Calculations on tetragonal Sr2RuCoSi2 (strontium ruthenium cobalt silicide) (P-4m2) with DFT (r2SCAN) yield a calculated electronic band gap of 0.00 eV.

With DFT (r2SCAN), we obtain for the (11-20) face of rhombohedral AlZnAsS (R3m) (9.8 Å film) a calculated electronic band gap of 1.97 eV.

Calculations on monoclinic Li2Ba2ZrS5 (lithium barium zirconium sulfide) (C2/m) with hybrid DFT (HSE06) yield a calculated electronic band gap of 1.93 eV.

With DFT (PBEsol), we obtain for TiNiCuAl (F-43m) a calculated electronic band gap of 0.00 eV.

With DFT (PBEsol), we obtain for the (100) face of monoclinic Sc2Ga3AlN6 (scandium gallium aluminum nitride) (C2/m) (9.1 Å film) a calculated electronic band gap of 1.15 eV.

With hybrid DFT (HSE06), we obtain for a (010) film of IrRh2In3 (about 13 Å thick ({110} on the underlying cubic axes), with Zn for the outermost In) a calculated electronic band gap of 0.00 eV.

Calculations on the (001) face of monoclinic NaAsS2 (C2/c) (8.2 Å film) with hybrid DFT (HSE06) yield a calculated electronic band gap of 1.86 eV. When bulk NaAsS2 (P21/c) is measured, the band gap is 2.23 eV.

With hybrid DFT (HSE06), we obtain for the (100) surface of VNiSi (Pnma) (14.8 Å film) a calculated electronic band gap of 0.00 eV.

Calculations on monoclinic Ca2Pd6Sb (calcium palladium antimonide) (C2/m) with DFT (r2SCAN) yield a calculated electronic band gap of 0.00 eV.

Calculations on a free-standing 2D crystal of monoclinic intermetallic MgZnBi (C2/m) (1 layer) with HSE06+D3(BJ) yield a calculated electronic band gap of 0.00 eV.

Calculations on orthorhombic AgScSrSSe2 (Cmcm) with hybrid DFT (HSE06) yield a calculated electronic band gap of 1.93 eV.

With rVV10, we obtain for a free-standing 2D crystal of rhombohedral SbSeCl (R-3m) (2 layers) a calculated electronic band gap of 1.20 eV.

Calculations on the (100) face of tetragonal MgMnP (magnesium manganese phosphide) (P4/nmm) (9.3 Å film) with HSEsol yield a calculated electronic band gap of 0.00 eV.

With hybrid DFT (HSE06), we obtain for orthorhombic Au2Ni2Co2Mn2N (Fmmm) a calculated electronic band gap of 0.00 eV.

With HLE17, we obtain for Ga4TeSe2S (Pm) a calculated electronic band gap of 1.41 eV.

With hybrid DFT (HSE06), we obtain for tetragonal Co2WSi2 (cobalt tungsten silicide) (I4/mmm) a calculated electronic band gap of 0.00 eV.

Calculations on inverse Heusler CoMn2Si with PBEsol+DMFT yield a calculated electronic band gap of 0.00 eV.

Calculations on the (100) surface of TmVO4 (I41/amd) (3.5 Å film) with DFT (PBEsol) (remark: doubtful: the gap is so narrow that the bands may be crossed or inverted) yield a calculated electronic band gap of 0.05 eV. Experimentally, bulk TmVO4 (I41/amd) has a band gap of 3.7 eV (optical measurement).

Calculations on the (10-10) face of hexagonal Sc2InN (scandium indium nitride) (P63/mmc) (14.0 Å film) with hybrid DFT (HSE06) yield a calculated electronic band gap of 0.00 eV.

Calculations on the (110) face of cubic intermetallic PtNiAl2 (Fm-3m) (10.5 Å film) with hybrid DFT (HSE06) yield a calculated electronic band gap of 0.00 eV.

Calculations on the (010) surface of AuCoS2 (P2/c) (16.6 Å film) with DFT (PBEsol) yield a calculated electronic band gap of 0.00 eV.

With hybrid DFT (HSE06), we obtain for the (110) surface of inverse Heusler Mn2CoGa (F-43m) (8.0 Å film) a calculated electronic band gap of 0.00 eV. Experiment gives bulk Mn2CoGa (F-43m) a band gap of 0 eV (metallic, no gap).

With hybrid DFT (HSE06), we obtain for monoclinic Al2PAs (P21/m) a calculated electronic band gap of 1.00 eV.

With hybrid DFT (HSE06), we obtain for the (100) face of monoclinic intermetallic Pt8PdAl2 (C2/m) (13.3 Å film) a calculated electronic band gap of 0.00 eV.